crystal, symmetry, case, measured, theory, result
Li1 Mo1 Na1 O4, No. 91, -, -, r2SCAN, volumetric mass density 3.76 g/cc; E_coh 5.07 eV per atom
RuRh5AsP2, Imm2, -, -, r2SCAN, formation enthalpy -0.65 eV per atom
Ca2Zr3S8, R-3m, -, -, r2SCAN, atomic volume 24.4 Å^3/atom
r-boron monosulfide, No. 166, -, -, r2SCAN, volumetric mass density 2.46 g/cc; signed distance to the hull of all other phases (positive above) 6 meV per atom; E_coh 5.05 eV per atom
"Si: silicon with 1 As added and 3 Si removed, in charge state −2, structure 36c629", -, -, -, our DFT code (PBEsol), energy relative to the starting structure 0.00 eV
Ga1 Ir3 La2(10-11) surface, No. 166, -, -, r2SCAN, specific surface energy 1.45 J/m2
lithium hydroxide (LiOH), No. 198, -, LiOH (P4/nmm): volume 9.08 Å³/atom (diffraction), r2SCAN, atomic volume 7.7 Å^3/atom
B2 Fe2 Y1, No. 139, no spin, -, r2SCAN, atomic volume 12.2 Å^3/atom
potassium lanthanum sulfide (KLaS2), No. 166, -, "volume 28.79 Å³/atom (300 K, diffraction)", r2SCAN, atomic volume 29.2 Å^3/atom
Ga1 Rb1 Te2, No. 140, -, -, r2SCAN, formation enthalpy -0.85 eV per atom
Ca2 Rh1 Si3, No. 191, -, -, r2SCAN, atomic volume 20.5 Å^3/atom
Cu2 Se4 Si1 Sr1, No. 40, -, -, r2SCAN+rVV10, volumetric mass density 5.07 g/cc; signed distance to the hull of all other phases (positive above) 5 meV per atom; E_coh 4.11 eV per atom
Ga1 Ge1 O5 Y1, No. 55, -, -, HSE06, computed E_gap 5.32 eV
"CdTe, doped with 10^15.8 cm⁻³ As, grown at 700 °C with anion share 0.3", -, -, -, HSE (33% exact exchange) defect energies in mass action, log10 hole carrier concentration (cm-3) 15.80; log10 of the compensating charge density in cm⁻³ 12.79; supersaturation expressed as a chemical potential difference -0.938 eV
Ca4 Li2 O5, No. 164, -, -, r2SCAN, self-trapped hole level depth 1.64 eV; stabilisation energy of the self-trapped hole relative to the delocalised hole 0.42 eV
Pb1 Se3 U1, No. 62, -, -, r2SCAN+rVV10, formation enthalpy -1.16 eV per atom
Al1 Ge1 H1 Sr1, No. 166, -, -, HSE06, computed E_gap 0.54 eV
Ru (substrate)/Co3/Re2 (cap), -, -, -, PBEsol, magnet + cap strain energy 1.88 J/m2
"InP on Ga3InAs4 at +2.5% strain, cation first", -, -, -, PBEsol, abs(ε_barrier) 0.560 %
NbRh3, Pm-3m, -, -, PBE, computed E_gap 0.00 eV
Be4 K1 La1 N4, No. 140, -, -, r2SCAN, volumetric mass density 3.56 g/cc; signed distance to the hull of all other phases (positive above) -40 meV per atom; E_coh 5.08 eV per atom
C1 Ca1 F4 Lu2, No. 166, -, -, r2SCAN, net spin moment 0.00 μ_B/atom
Al2 Ca1 Pt1, No. 63, -, -, PBE, atomic volume 20.1 Å^3/atom
NC-Si(NH)-O-Si-H dimer configuration at ε = +1.5%, -, -, -, "VASP (PBE, half hole)", "N 1s chemical shift -0.82 eV; ΔBE(Si 2p, left atom) 1.47 eV"